HSE06 + SOC run on titanium niobium oxide in Cm, no. 8, mobile holes (h⁺) (remark: The holes are so heavy that they may hop rather than move in bands, which the calculation assumes) finished: S at carrier concentration 1e+18 cm⁻³ and T = 900 K = 818 μV/K, S at carrier concentration 1e+19 cm⁻³ and T = 900 K = 619 μV/K, S at carrier concentration 1e+20 cm⁻³ and T = 900 K = 420 μV/K, S at carrier concentration 1e+21 cm⁻³ and T = 900 K = 216 μV/K
r²SCAN+rVV10 and r²SCAN run on AgInGeSe4 in I-4 finished: maximum thickness-shear electromechanical coupling coefficient k² = 1.4 %, maximum effective transverse piezoelectric stress constant of a clamped thin film = 0.18 C/m², maximum thin-film energy harvesting figure of merit = 0.36 GPa
r²SCAN+rVV10 run on BaMnSe2 in P21/c finished: averaged Ba self-IFC = 69 N/m, averaged Mn self-IFC = 97 N/m, averaged Se self-IFC = 89 N/m
r2SCAN meta-GGA run on Sr2Nb5O9 in P4/mmm, no. 123 finished: formation energy from the elements = -2.79 eV per atom
r²SCAN+rVV10 run on Sr4OI6 in P63mc, no. 186, at 300 K finished: heat-carrier mean free path (median) = 16 nm, median phonon group velocity (heat-carrying modes) = 1.5 km s⁻¹, median lifetime of heat-carrying phonons = 8.1 ps
r2SCAN meta-GGA run on Na3AlP2 in Ibam, no. 72 finished: largest phonon frequency in the Brillouin zone = 423 cm^-1, highest zone-center longitudinal optical phonon frequency = 420 cm^-1, average phonon frequency = 201 cm^-1, first-moment Debye temperature = 385 K, width of the widest forbidden frequency range between phonon bands = 0 cm^-1, zero-point vibrational energy (ZPVE) = 37.4 meV/atom
r2SCAN meta-GGA run on orthorhombic niobium oxyphosphate in Pnma, no. 62 finished: volume = 14.6 Å³ per atom [lab value: volume = 14.25 Å³/atom (diffraction)]
r2SCAN meta-GGA run on Y3CuSiSe7 in P63, no. 173 finished: F_vib including zero-point energy at 50 K = 29 meV/atom, F_vib including zero-point energy at 100 K = 25 meV/atom, F_vib including zero-point energy at 200 K = 3 meV/atom, F_vib including zero-point energy at 298 K = -29 meV/atom, F_vib including zero-point energy at 600 K = -170 meV/atom, F_vib including zero-point energy at 1000 K = -418 meV/atom
r2SCAN meta-GGA run on CaBi2PdO6 in R3, no. 146 finished: ε∞ = 6.76, ε_ion = 34.0, index of refraction (n) = 2.60, birefringence Δn = 0.100, below-bandgap Fresnel reflectance = 0.197, electronic dipole polarizability = 22.1 Å³ per formula unit
r2SCAN meta-GGA run on Bi2MgSnO6 in R3, no. 146 finished: maximum polar-mode LO frequency ωLO = 656 cm^-1
HSE06 + SOC run on Ca5Ga2Sb6 in Pbam, no. 55 finished: S_undoped(300 K) with DOS scattering = -191 μV/K, S_undoped(600 K) with DOS scattering = -115 μV/K, S_undoped(900 K) with DOS scattering = -74 μV/K
r2SCAN meta-GGA run on Na3SbO3 in I-43m, no. 217 (remark: signs depend on the cell's orientation) finished: electronic part of the linear electro-optic coefficient r41 = 0.10 pm/V